{"formula": "hexagonal MgZnO2", "sg": "P-6m2", "case": "+2% isotropic strain within the (10-10) plane", "experiment": "MgZnO2 (alloy, P63mc): band gap 4.5 eV (film)", "xc": "HSE06", "calculated min. direct gap [eV]": 3.489}
{"formula": "RaSe2", "sg": "C2/c", "case": "on the lattice of RaS2", "xc": "r2SCAN", "remark": "doubtful", "total (electronic + ionic) dielectric constant": 10.5}
{"formula": "Ba4TeSeH4", "sg": "Cmmm", "xc": "RPA@r2SCAN", "formation energy referenced to the I4/mmm phases of Ba2TeH2 and Ba2SeH2 [meV per atom]": 9.866}
{"formula": "rhombohedral InGa3Sb4", "sg": "R3m", "xc": "TASK", "remark": "doubtful: the gap is so narrow that the bands may be inverted", "directional harmonic mean hole mass ⟨1/mh*⟩⁻¹ [m₀]": 0.059}
{"formula": "PtPd2Al", "sg": "P4/mmm", "xc": "HSE06", "DOS within ~0.2 eV of EF [states/eV per atom]": 0.535, "mean Fermi speed [10⁵ m/s]": 4.743, "VRH shear modulus G [GPa]": 66.99, "VRH-averaged elastic modulus E [GPa]": 180.7, "C11 [GPa]": 249.6, "C12 [GPa]": 169.1}
{"formula": "cubic Ti3W5", "sg": "Im-3m", "xc": "r2SCAN+SOC", "DOS within ~0.2 eV of EF [states/eV per atom]": 1.282}
{"formula": "monoclinic Zr3Ti6CN2", "sg": "C2/m", "case": "+2.4% isotropic strain within the (001) plane", "xc": "PBEsol", "V/N [Å³ per atom]": 15.4}
{"formula": "orthorhombic BaAgZn2Ga", "sg": "Imm2", "xc": "r2SCAN+SOC", "V/N [Å³ per atom]": 22.6}
{"formula": "Sr2Sn", "sg": "Fm-3m", "case": "on the lattice of Sr2Ge", "xc": "HSE06", "calculated band gap [eV]": 0.72}
{"formula": "monoclinic HgIn2Te3Se", "sg": "Cm", "xc": "r2SCAN+D3(BJ)", "V/N [Å³ per atom]": 33.8}
{"formula": "CaO", "case": "+1% isotropic strain within the (110) plane", "experiment": "unstrained CaO (Fm-3m): highest zone-centre phonon 311 cm⁻¹", "xc": "PBEsol", "remark": "without LO-TO splitting", "highest optical phonon frequency at Γ [cm^-1]": 273}
{"formula": "Au2HgSiS2Se2", "sg": "C2", "xc": "PBEsol", "total (electronic + ionic) dielectric constant": 12.1}
{"formula": "KLuRuH6", "sg": "F-43m", "xc": "PBEsol", "calculated band gap [eV]": 2.30}
{"formula": "orthorhombic LaCuGa", "sg": "Imm2", "xc": "PET-OMat-S (machine-learned potential)", "B0 [GPa]": 59}
{"formula": "orthorhombic Ge2Sn5Si", "sg": "Cmm2", "case": "-1.5% isotropic strain within the (001) plane", "xc": "PBEsol", "DOS within ~0.2 eV of EF [states/eV per atom]": 0.117, "elastic strain energy [meV per atom]": 3.091, "direction-averaged in-plane stress σip (positive for tension) [GPa]": -1.051}
{"formula": "orthorhombic SrO2", "sg": "Cmcm", "xc": "HSE06+BSE", "exciton binding energy (lowest direct state) [eV]": 2.716}
{"formula": "monoclinic Co3Ag2Al", "sg": "C2/m", "xc": "PET-OMat-S (machine-learned potential)", "formation enthalpy [eV atom⁻¹]": 0.16}
{"formula": "LuGaNb2O8", "sg": "Cm", "xc": "PBEsol", "total (electronic + ionic) dielectric constant": 20.3}
{"formula": "MnCo2Al", "sg": "Fm-3m", "case": "+0.8% biaxial strain in the (001) plane", "xc": "r2SCAN", "DOS within ~0.2 eV of EF [states/eV per atom]": 0.591, "mean Fermi speed [10⁵ m/s]": 1.877, "degree of spin polarisation around EF [%]": 26.31, "maximum atom-resolved spin moment [μB]": 2.935, "elastic strain energy [meV per atom]": 1.225, "direction-averaged in-plane stress σip (positive for tension) [GPa]": 2.160}
{"formula": "tetragonal CsLiMgTe2", "sg": "I-4m2", "xc": "QSGW", "calculated band gap [eV]": 4.19}
{"formula": "orthorhombic TaZrTi2N4", "sg": "Pmm2", "xc": "mBEEF", "remark": "doubtful: it includes the strain energy of another functional's geometry", "formation enthalpy [eV atom⁻¹]": -1.54}
{"formula": "orthorhombic CsRbNa2Ti2O6", "sg": "Amm2", "xc": "HSE06+BSE", "exciton binding energy (lowest direct state) [eV]": 1.502, "energy of the first bright exciton [eV]": 3.850, "index of refraction n at a wavelength of 589 nm accounting for electron-hole attraction": 1.956}
{"formula": "tetragonal Sr4Se3Te", "sg": "I4/mmm", "xc": "PET-MAD-S 1.6 (machine-learned potential)", "VRH shear modulus G [GPa]": 27.39, "VRH-averaged elastic modulus E [GPa]": 67.38, "C11 [GPa]": 95.25, "C12 [GPa]": 14.41, "C13 [GPa]": 14.41, "C33 [GPa]": 97.45}
{"formula": "Cd4Bi6O13", "sg": "Amm2", "xc": "r2SCAN", "V/N [Å³ per atom]": 15.9}